DFT results

| formula | symmetry | case | theory | remark | result | experimental value |
|---|---|---|---|---|---|---|
| TlFeB2O6 | R-3 | - | PBEsol | not the ground state | ΔH_f -1.70 eV atom⁻¹ | - |
| V₅MoNi₂ | P-4m2 | - | PET-OMat-S (machine-learned potential) | - | ΔH_f -0.14 eV atom⁻¹ | - |
| RbIO₃ | Pmn2₁ | with the lattice vectors of CsIO₃ | GW (G0W0 from r²SCAN) | - | theoretical minimum direct band gap 4.696 eV; median optical transition energy 9.351 eV | unstrained RbIO3 (R3m): optical gap = 4.0 eV (at an unstated temperature) |
| AgAlO2 | I-42d | - | HSE06 | - | ΔH_f -1.98 eV atom⁻¹ | - |
| Mg₄ZnS₃Se₂ | R3m | -1% biaxial strain parallel to (0001) | optPBE-vdW | - | cell volume per atom 23.7 Å^3/atom | - |
| SrAg₂SiSSe₃ | P1 | - | r2SCAN | - | a 6.282 angstrom; unit-cell parameter b 6.347 angstrom; lattice parameter c 6.370 angstrom; ρ_calc 5.111 g/cm³; average nearest-neighbor distance 2.426 angstrom | - |
| Cu₂Ga₂STe₃ | C2 | +1.8% shear, axes [100] and [010] | r²SCANh | - | theoretical band-gap energy 1.41 eV | - |
| rhombohedral BaTiO₃ | R3m | under uniaxial strain of +2.25% in the [11-20] direction, other dimensions fixed | SevenNet-l3i5 (machine-learned potential) | - | strain energy 4.293 meV per atom; longitudinal stress in uniaxial tension (+) or compression (−) 4.368 GPa | - |